At the DFT (r2SCAN) level, Ti3Sc5N8 (R-3m, #166) shows a zero point swelling of 0.77 % of volume, a volume at 300 K of 10.66 Å³/atom, a density at 300 K of 4.68 g/cm³, a static bulk modulus of 242 GPa, a bulk modulus at 0 K of 236 GPa and a bulk modulus at 300 K of 233 GPa.

According to DFT (r2SCAN), L21 GaMnRu2 has a zero point swelling of 0.41 % of volume, a volume at 300 K of 13.35 Å³/atom, a density at 300 K of 10.17 g/cm³, a static bulk modulus of 223 GPa, a bulk modulus at 0 K of 219 GPa and a bulk modulus at 300 K of 214 GPa.

Experiment gives V3S (I-42m) a volume of 12.86 Å³/atom (diffraction). At the DFT (r2SCAN) level, β-V3S shows a zero point swelling of 0.53 % of volume, a volume at 300 K of 12.56 Å³/atom, a density at 300 K of 6.11 g/cm³, a static bulk modulus of 213 GPa, a bulk modulus at 0 K of 208 GPa and a bulk modulus at 300 K of 205 GPa.

At the DFT (r2SCAN) level, PtMg2 (I4/mcm, #140) shows a zero point swelling of 0.52 % of volume, a volume at 300 K of 18.98 Å³/atom, a density at 300 K of 7.11 g/cm³, a static bulk modulus of 76 GPa, a bulk modulus at 0 K of 74 GPa and a bulk modulus at 300 K of 72 GPa.

In experiments on Mo3Te4 (R-3), the volume is 24.94 Å³/atom (293 K, diffraction). At the DFT (r2SCAN) level, Chevrel-phase Mo3Te4 shows a zero point swelling of 0.25 % of volume, a volume at 300 K of 26.65 Å³/atom, a density at 300 K of 7.11 g/cm³, a static bulk modulus of 37 GPa, a bulk modulus at 0 K of 36 GPa and a bulk modulus at 300 K of 35 GPa.

In the lab, Co2B (I4/mcm) shows a volume of 8.85 Å³/atom (diffraction) and a density of 8100 kg/m³. At the DFT (r2SCAN) level, Co2B (I4/mcm) shows a zero point swelling of 0.74 % of volume, a volume at 300 K of 8.71 Å³/atom, a density at 300 K of 8.18 g/cm³, a static bulk modulus of 277 GPa, a bulk modulus at 0 K of 269 GPa and a bulk modulus at 300 K of 264 GPa.

In the lab, Pd3Fe (Pm-3m) shows a bulk modulus of 188 GPa (atomically ordered cubic (Cu3Au type), single crystal, high-pressure single-crystal neutron diffraction). At the DFT (r2SCAN) level, L12 Pd3Fe shows a zero point swelling of 0.42 % of volume, a volume at 300 K of 14.57 Å³/atom, a density at 300 K of 10.69 g/cm³, a static bulk modulus of 186 GPa, a bulk modulus at 0 K of 183 GPa and a bulk modulus at 300 K of 176 GPa.

When NiAl (Pm-3m) is measured, the volume is 11.96 Å³/atom (diffraction), the density is 5.86 g/cm³ and the bulk modulus is 166 GPa. According to DFT (r2SCAN), B2 NiAl (Pm-3m) has a zero point swelling of 0.64 % of volume, a volume at 300 K of 11.89 Å³/atom, a density at 300 K of 5.98 g/cm³, a static bulk modulus of 176 GPa, a bulk modulus at 0 K of 172 GPa and a bulk modulus at 300 K of 168 GPa.

According to DFT (r2SCAN), FeTaSi (Pnma, #62) has a zero point swelling of 0.41 % of volume, a volume at 300 K of 13.74 Å³/atom, a density at 300 K of 10.67 g/cm³, a static bulk modulus of 196 GPa, a bulk modulus at 0 K of 193 GPa and a bulk modulus at 300 K of 191 GPa.

At the DFT (r2SCAN) level, BiNi2Y5 (I4/mcm, #140) shows a zero point swelling of 0.33 % of volume, a volume at 300 K of 25.40 Å³/atom, a density at 300 K of 6.30 g/cm³, a static bulk modulus of 61 GPa, a bulk modulus at 0 K of 60 GPa and a bulk modulus at 300 K of 58 GPa.

In experiments on Mo2C (Pbcn), the bulk modulus is 307 GPa (by high-pressure x-ray diffraction). In experiments on Mo2C (β, P63/mmc), the density is 9.2 g/cm³ (theoretical density). At the DFT (r2SCAN) level, dimolybdenum carbide (P-31m, #162) shows a zero point swelling of 0.46 % of volume, a volume at 300 K of 12.54 Å³/atom, a density at 300 K of 9.00 g/cm³, a static bulk modulus of 310 GPa, a bulk modulus at 0 K of 304 GPa and a bulk modulus at 300 K of 301 GPa.

According to DFT (r2SCAN), Ru3Mo (P6_3/mmc, #194) has a zero point swelling of 0.29 % of volume, a volume at 300 K of 14.07 Å³/atom, a density at 300 K of 11.78 g/cm³, a static bulk modulus of 318 GPa, a bulk modulus at 0 K of 314 GPa and a bulk modulus at 300 K of 309 GPa.

According to DFT (r2SCAN), TiCuSi (Pnma) has a zero point swelling of 0.58 % of volume, a volume at 300 K of 13.74 Å³/atom, a density at 300 K of 5.62 g/cm³, a static bulk modulus of 160 GPa, a bulk modulus at 0 K of 157 GPa and a bulk modulus at 300 K of 153 GPa.

According to DFT (r2SCAN), L12 Ni3Ge (Pm-3m) has a zero point swelling of 0.54 % of volume, a volume at 300 K of 11.16 Å³/atom, a density at 300 K of 9.25 g/cm³, a static bulk modulus of 214 GPa, a bulk modulus at 0 K of 210 GPa and a bulk modulus at 300 K of 203 GPa.

According to DFT (r2SCAN), FeCo3 (Fm-3m) has a zero point swelling of 0.46 % of volume, a volume at 300 K of 11.28 Å³/atom, a density at 300 K of 8.56 g/cm³, a static bulk modulus of 202 GPa, a bulk modulus at 0 K of 198 GPa and a bulk modulus at 300 K of 194 GPa.

Experimentally, Ti5Si3 (P63/mcm) has a volume of 15.57 Å³/atom (diffraction), a density of 4.32 g/cm³ (hexagonal, theoretical density) and a bulk modulus of 140 GPa (single crystal, Hill average of elastic constants measured by resonance). At the DFT (r2SCAN) level, hexagonal pentatitanium trisilicide shows a zero point swelling of 0.50 % of volume, a volume at 300 K of 15.47 Å³/atom, a density at 300 K of 4.34 g/cm³, a static bulk modulus of 146 GPa, a bulk modulus at 0 K of 144 GPa and a bulk modulus at 300 K of 142 GPa.